DFT results

Q: What does r²SCAN give for PdO$_{2}$ (palladium dioxide) [Pnnm]?
A: The magnetic moment is 0.00 μB/atom.

In experiments on Ru2TiGe (Fm-3m), the thermal conductivity is 11.2 W/(m K) (polycrystal, 300 K, less the electrons' part, PPMS thermal transport).
Q: What does Boltzmann equation in r²SCAN+rVV10 give for Ru2TiGe [Fm-3m] (temperature: 300) (remark: without scattering by electrons)?
A: The mean lattice thermal conductivity in r2SCAN with dispersion forces at 300 K is 27.8 W/(m K), the lattice thermal conductivity in its worst direction at 300 K by the Boltzmann equation in r2SCAN is 27.80 W/(m K) and the ratio of the best direction's lattice thermal conductivity to the worst's at 300 K by the Boltzmann equation in r2SCAN is 1.00.